formula	space group	system	functional	remark	result	experimental value
TaMoW2CN3	P3m1	-	HSE03	-	computed band gap Eg 0.00 eV	-
zinc-blende cadmium(II) telluride	F4̄3m, #216	-4.5% uniaxial strain along [111]	Stillinger-Weber (force field)	without LO-TO splitting	ω_max(Γ) 173 cm⁻¹	unstrained CdTe (F-43m): highest zone-centre phonon 141 cm⁻¹ (Raman scattering)
rhombohedral Fe₁₁Ge₅Mn₂V₂	R3̄m, #166	-	DFT (PBE)	-	formation energy per atom -0.17 eV/atom	-
cubic LaO₆RbSrTe	F4̄3m, #216	at 4.5 GPa	PET-OMat-S (machine-learned potential)	-	atomic volume 15.5 A^3/atom	-
cubic elemental sulfur	Pm3̄m, #221	-	MACE-MPA-0 (machine-learned potential)	-	stiffness matrix element C11 78.09 GPa; stiffness matrix element C12 108.0 GPa; stiffness matrix element C44 19.98 GPa	-
YScGa2O6	P-3m1	+1.5% biaxial strain in the (10-10) plane	DFT (PBEsol)	-	average electron effective mass 0.35 m₀	-
rhombohedral Hf₂S₆Zr	R3̄, #148	+2.25% biaxial strain in the (0001) plane	DFT (PBE)	-	average electron effective mass 0.72 m₀	-
rhombohedral AlAsAuI	R3m, #160	+0.8% biaxial strain in the (0001) plane	DFT (PBE)	-	a-axis length 4.214 Å; lattice constant c 22.42 Å; ρ 6.150 g/cm³; average nearest-neighbor distance ⟨dNN⟩ 2.512 Å; minimum first-shell coordination distance d_min of Au 2.417 Å; longest Au–neighbour distance in the first coordination sphere 2.417 Å	-
monoclinic ordered Sn₀.₅Si₀.₅O₂	P2₁, #4	-	hybrid DFT (HSE06)	-	computed smallest direct gap 5.000 eV	-
zinc-blende iron mononitride	F4̄3m, #216	+1.6% uniaxial strain along [110]	DFT (PBEsol)	-	lowest zone-center optical phonon frequency (negative if imaginary) 637.9 cm⁻¹	-
trigonal ordered Mg₀.₅Zn₀.₅O	P3m1, #156	at 4 GPa	GW (G0W0@PBE)	-	computed smallest direct gap 3.570 eV	Mg0.5Zn0.5O (alloy, P63mc): band gap 4.5 eV (film)
BaSi6N8	Imm2	-	PET-MAD-S 1.6 (machine-learned potential)	-	atomic volume 12.0 A^3/atom	-
hexagonal AsInS₂	P6̄m2, #187	-	DFT (PBE)	doubtful: it includes the strain energy of another functional's geometry	formation energy per atom 0.09 eV/atom	-
monoclinic AlAs₅Ga₇P₃	Pm, #6	-	DFT (PBEsol)	-	formation energy per atom -0.36 eV/atom	-
perovskite AlNSc₃	-	-	MACE-MPA-0 (machine-learned potential)	-	longitudinal wave velocity of the polycrystalline aggregate 7.872 km s⁻¹; polycrystalline transverse sound velocity 4.838 km s⁻¹; elastic Debye temperature θD 616.7 K	-
PbMg5S3Se3	Cm	-	PET-MAD-S 1.6+D3(BJ) (machine-learned potential)	without LO-TO splitting	ω_max(Γ) 385 cm⁻¹	-
cubic germanium(IV) selenide	Pa3̄, #205	-	rVV10	-	mean density of states in a window of roughly ±0.4 eV centred on EF 0.160 states/eV per atom; total energy with respect to the I4̄2d structure 82.96 meV per atom	-
hexagonal nickel monotelluride	-	-	DFT (PBE)	-	ρ 8.378 g/cm³; average nearest-neighbor distance ⟨dNN⟩ 2.654 Å; a-axis length 4.019 Å; lattice constant c 5.278 Å; ⟨d⟩ from the Ni site to its 8 NNs 2.662 Å	density 8.08 g/cm³ (NiAs type, powder, pycnometry), a = 3.96, c = 5.38 Å (imgreite, synthetic)
orthorhombic AlGaNP	Pmm2, #25	-	LAK	-	computed smallest direct gap 0.417 eV	-
MgZn3O4	Cm	+4.5% biaxial strain in the (001) plane	revPBE	-	computed smallest direct gap 1.095 eV	Mg0.25Zn0.75O (alloy, wurtzite, P63mc): band gap 3.8 eV (film, 300 K, optical absorption)
Co2RuSi	Fm-3m	-	TPSS	-	mean density of states in a window of roughly ±0.2 eV centred on EF 0.834 states/eV per atom; Fermi-surface average of vF 3.484 10⁵ m/s; spin polarization ratio near the Fermi energy -40.62 %; maximum local spin moment 1.481 μB	-
rhombohedral N₅Nb₃Zr₂	R3̄m, #166	-	PET-OMAD-S (machine-learned potential)	-	atomic volume 11.0 A^3/atom	-
trigonal ordered Si₀.₅Ge₀.₅	P3m1, #156	+1% uniaxial strain along [0001]	DFT (PBEsol)	-	atomic volume 21.6 A^3/atom	-
rhombohedral ordered In₀.₅Ga₀.₅Se	R3m, #160	-	r2SCAN+D3(BJ)	-	formation energy per atom -0.65 eV/atom	-